We ran GGA-PBE on As1 In3 P2 (space group #44) (uniaxially strained by +3% along [100]) and found that its strain energy per atom is 5.586 meV per atom and its uniaxial tensile stress (negative in compression) is 2.159 GPa. We ran RPBE+D3 on As1 H1 Se3 (space group #148) (remark: doubtful: it includes the strain energy of another functional's geometry) and found that its formation enthalpy is 0.28 eV per atom. We ran PET-OMat-S (machine-learned potential) on N3 Ta1 W2 (space group #155) (remark: without LO-TO splitting) and found that its highest optical phonon frequency at Γ is 521 1/cm. When Si2 Ta1 Ti1 (space group #47) is calculated with SCAN, the density of states N(E) averaged over approximately EF ± 0.2 eV is 0.494 states/eV per atom and the ⟨vF⟩ is 5.460 10⁵ m/s. When C4 Pb3 Si5 (space group #156) (pressurized to 8 GPa) is calculated with GGA-PBEsol, the density of states N(E) averaged over approximately EF ± 0.4 eV is 0.197 states/eV per atom. When Fe1 O6 Pr2 V1 (space group #14) is calculated with PBE+U, the lattice parameter along the a axis is 5.523 Å, the b-axis length is 5.708 Å, the lattice parameter c is 9.612 Å and the conventional-cell β is 125.0 degrees. Experiment gives GaAs (F-43m) a formation enthalpy of -17 kcal/mol, or -0.369 eV/atom (298 K). We ran PET-MAD-S 1.6+D3(BJ) (machine-learned potential) on wurtzite gallium arsenide and found that its formation enthalpy is -0.43 eV per atom. When SrCaHfPbO6 (space group F-43m) is calculated with SevenNet-l3i5 (machine-learned potential), the atomic volume is 14.7 Å3/atom. Measurements on N6 Ta5 (P63/mcm) find a = 5.176, c = 10.353 Å (diffraction). When N6 Ta5 (space group #193) is calculated with GGA-PBE, the lattice parameter along the a axis is 5.218 Å, the lattice parameter c is 10.45 Å, the density ρ is 13.33 g/cm³ and the average nearest-neighbor distance ⟨dNN⟩ is 2.155 Å. Experimentally, unstrained TiO2 (rutile, P42/mnm) has a smallest direct gap of 3.2 eV. When rutile (titanium dioxide) (-0.75% biaxial strain parallel to (001)) is calculated with GFN1-xTB (tight binding), the theoretical lowest direct band-gap energy E_dir is 1.471 eV. When SiTa (space group I-4m2) is calculated with LDA, the atomic volume is 16.1 Å3/atom. We ran MACE-MPA-0 (machine-learned potential) on Al2 La1 O6 Ti1 (space group #155) and found that its formation enthalpy is -3.10 eV per atom. We ran PW91 on D022 tantalum trialuminide and found that its density of states N(E) averaged over approximately EF ± 0.2 eV is 0.160 states/eV per atom and its ⟨vF⟩ is 3.360 10⁵ m/s. When Cu1 Rh1 (space group #65) (pressurized to 3 GPa) is calculated with GGA-PBE, the theoretical energy gap is 0.00 eV. We ran LDA on F1 N1 Sn2 (space group #31) and found that its atomic volume is 17.5 Å3/atom. When Nb3 Si3 W2 (space group #193) (in the Zr3W2Si3 lattice) is calculated with GGA-PBEsol, the theoretical energy gap is 0.00 eV.